{"compound": "MgPdInSb3", "space_group": "P3m1, trigonal", "method": "r²SCAN+rVV10", "atomic volume [Å³/atom]": 26.8}
{"compound": "Nb2PdSn2", "space_group": "I4/mmm, tetragonal", "method": "r2SCAN meta-GGA", "atomic volume [Å³/atom]": 18.9}
{"compound": "LiVOF3", "space_group": "P-1, triclinic", "method": "r²SCAN+U+rVV10", "atomic volume [Å³/atom]": 12.5}
{"compound": "Mn2CoZn", "space_group": "P4/mmm, tetragonal", "method": "r2SCAN meta-GGA", "atomic volume [Å³/atom]": 13.1}
{"compound": "ReOCl4", "space_group": "I4, tetragonal", "method": "r²SCAN+rVV10", "atomic volume [Å³/atom]": 23.1}
{"compound": "BiNbSb2Te6", "space_group": "P31m, trigonal", "method": "r²SCAN+rVV10", "atomic volume [Å³/atom]": 31.3}
{"compound": "Mg6As", "space_group": "P2_1/m, monoclinic", "method": "r2SCAN meta-GGA", "atomic volume [Å³/atom]": 22.4}
{"compound": "ZrOsTe", "space_group": "F-43m, cubic", "method": "r2SCAN meta-GGA", "atomic volume [Å³/atom]": 21.1}
{"compound": "NiBF6", "space_group": "P1, triclinic", "method": "r²SCAN+U", "atomic volume [Å³/atom]": 13.4}
{"compound": "SrMg2Pt", "space_group": "Cmcm, orthorhombic", "method": "r2SCAN meta-GGA", "atomic volume [Å³/atom]": 24.9}
{"compound": "CuMnWO5F", "space_group": "Pna2_1, orthorhombic", "method": "r²SCAN+U", "atomic volume [Å³/atom]": 10.9}
{"compound": "TiNbMn4", "space_group": "P6_3mc, hexagonal", "method": "DFT (PBEsol)", "atomic volume [Å³/atom]": 12.4}
{"compound": "Sr3SnS5", "space_group": "Pbcn, orthorhombic", "system": "treated as non-magnetic", "method": "r2SCAN meta-GGA", "atomic volume [Å³/atom]": 26.9}
{"compound": "Ga2TaO5", "space_group": "Pna2_1, orthorhombic", "method": "r2SCAN meta-GGA", "atomic volume [Å³/atom]": 11.8}
{"compound": "RuPd3P5", "space_group": "Pc, monoclinic", "method": "r²SCAN+rVV10", "atomic volume [Å³/atom]": 15.6}
{"compound": "Ni2Mo3O8", "space_group": "P63mc", "method": "r2SCAN meta-GGA", "atomic volume [Å³/atom]": 10.8}
{"compound": "Ga5TiO4", "space_group": "P-3m1, trigonal", "method": "r2SCAN meta-GGA", "atomic volume [Å³/atom]": 13.4}
{"compound": "NbV3S8", "space_group": "Cm", "method": "r2SCAN meta-GGA", "atomic volume [Å³/atom]": 19.4}
{"compound": "Sr3La2Sb4", "space_group": "P21", "method": "r2SCAN meta-GGA", "atomic volume [Å³/atom]": 35.4}
{"compound": "NiPt", "space_group": "Pmma, orthorhombic", "system": "treated as non-magnetic", "method": "r2SCAN meta-GGA", "atomic volume [Å³/atom]": 12.9}
{"compound": "ScAlP", "space_group": "Cmme", "method": "r²SCAN+rVV10", "atomic volume [Å³/atom]": 17.8}
{"compound": "InVO4", "space_group": "Cmcm", "method": "r2SCAN meta-GGA", "atomic volume [Å³/atom]": 13.6, "measured": "volume = 13.53 Å³/atom (diffraction)"}
{"compound": "InNbO3", "space_group": "C2/m", "method": "r2SCAN meta-GGA", "atomic volume [Å³/atom]": 16.1}
{"compound": "MoCr2Mn2", "space_group": "I4/mmm, tetragonal", "system": "treated as non-magnetic", "method": "r²SCAN+rVV10", "atomic volume [Å³/atom]": 11.8}
{"compound": "LiFe3Al4", "space_group": "I4/mmm", "method": "DFT (PBEsol)", "atomic volume [Å³/atom]": 11.8}
{"compound": "SnTcO4", "space_group": "I4_1md, tetragonal", "method": "r2SCAN meta-GGA", "atomic volume [Å³/atom]": 11.6}
{"compound": "Mn5AgGe4", "space_group": "P2_1/m, monoclinic", "method": "r2SCAN meta-GGA", "atomic volume [Å³/atom]": 16.4}
{"compound": "Rb2GeO2S", "space_group": "C2/c, monoclinic", "method": "r²SCAN+rVV10", "atomic volume [Å³/atom]": 19.8}
{"compound": "V25O32", "space_group": "P1", "method": "r²SCAN+U", "atomic volume [Å³/atom]": 10.4}
{"compound": "LaSc2Ge3", "space_group": "Pnma, orthorhombic", "method": "r2SCAN meta-GGA", "atomic volume [Å³/atom]": 22.4}
{"compound": "InTiWN2", "space_group": "P4/nmm", "method": "r2SCAN meta-GGA", "atomic volume [Å³/atom]": 13.0}
{"compound": "Ti3VFe4Co4Si4", "space_group": "Fm-3m, cubic", "method": "r2SCAN meta-GGA", "atomic volume [Å³/atom]": 11.4}